1. Ba2NbSnO6 (space group #123), (110) in-plane biaxial strain of +1.6%: DFT-PBE volume 15 Å³ per atom
2. Hf2VPtSi4 (space group #6), ε_[100] = -1%, uniaxial: DFT-r2SCAN volume 16 Å³ per atom
3. CsScOS (space group Pmm2): DFT-PBE volume 27 Å³ per atom
4. Pb3ZrTi2O9 (space group #25), (001) in-plane biaxial strain of -1%: SevenNet-l3i5 (machine-learned potential) (remark: doubtful: it relaxed to a cell whose proportions differ from the given one's by over 8%) volume 15 Å³ per atom
5. SrSc2PbO6 (space group #123), 6 GPa: PW91 volume 14 Å³ per atom
6. SrZrO3 (space group P4mm): SevenNet-0 (machine-learned potential) volume 15 Å³ per atom [experimental value: SrZrO3 (Pnma): volume = 13.79 Å³/atom (diffraction)]
7. La2NCl3 (space group #72), (001) in-plane biaxial strain of +0.5%: DFT-PBEsol volume 24 Å³ per atom
8. RuNbN2 (space group #156), 6 GPa: PET-OMAD-S (machine-learned potential) volume 12 Å³ per atom
9. TaHf2NbGe4 (space group #47): DFT-r2SCAN volume 18 Å³ per atom
10. MgZnSi2O6 (space group R3), at 6 GPa: PET-OMAD-S (machine-learned potential) volume 9 Å³ per atom
11. Pt3PdGeSi3 (space group Pm), +0.8% biaxial strain in the (001) plane: DFT-PBE volume 16 Å³ per atom
12. CdZn5Se6 (space group #156): Stillinger-Weber (force field) volume 24 Å³ per atom
13. ScLu2AlO6 (space group #146): DFT-PBE volume 12 Å³ per atom
14. cubic CsSnI3, (111) in-plane biaxial strain of -2.4%: DFT-PBEsol volume 46 Å³ per atom [experimental value: unstrained CsSnI3 (Pnma): volume = 43.59 Å³/atom (300 K, diffraction)]
15. VSnTe4 (space group #156), magnetic moments reversed on every other (0001) plane: PBE+D3(BJ) volume 28 Å³ per atom
16. ZrVTa2Ti2C6 (space group #156), (0001) in-plane biaxial strain of -3%: DFT-PBEsol volume 10 Å³ per atom
17. Mo2Se3Te (space group #156): PET-MAD-S 1.6+D3(BJ) (machine-learned potential) volume 22 Å³ per atom
18. AlB4N4As (space group Cm): GFN1-xTB (tight binding) volume 12 Å³ per atom
19. NiCdCuAl (space group #216): MACE-MPA-0 (machine-learned potential) volume 14 Å³ per atom
20. InGa2As3 (space group I-4m2): DFT-PBEsol volume 24 Å³ per atom
21. Ba3Mg2HgB3O9F3 (space group R3): SevenNet-0 (machine-learned potential) volume 15 Å³ per atom
22. NiO (space group #129): rev-vdW-DF2 volume 10 Å³ per atom [experimental value: NiO (Fm-3m): volume = 9.12 Å³/atom (diffraction)]
23. zincblende HgTe: r²SCAN+rVV10 volume 35 Å³ per atom [experimental value: volume = 34.01 Å³/atom (diffraction)]
24. Li3Ag (space group P63/mmc): SevenNet-l3i5 (machine-learned potential) volume 17 Å³ per atom
25. zincblende GeC: MACE-MPA-0 (machine-learned potential) volume 12 Å³ per atom
26. PtNi4Zn5 (space group C2/m): DFT-PBEsol volume 12 Å³ per atom
27. CoCu (space group #67): PET-OMat-S (machine-learned potential) volume 11 Å³ per atom
28. MnAl2Pb3 (space group #167): DFT-PBE volume 25 Å³ per atom
29. Ga7AlN8 (space group #156), (0001) in-plane biaxial strain of +1%: GFN1-xTB (tight binding) volume 13 Å³ per atom
30. Na5H7Se4O18 (space group #2): DFT-r2SCAN volume 12 Å³ per atom [experimental value: volume = 11.94 Å³/atom (diffraction)]
31. Ga7AlP6Sb2 (space group #6): GFN1-xTB (tight binding) volume 24 Å³ per atom
32. HfSn5N8 (space group #82): DFT-PBEsol volume 15 Å³ per atom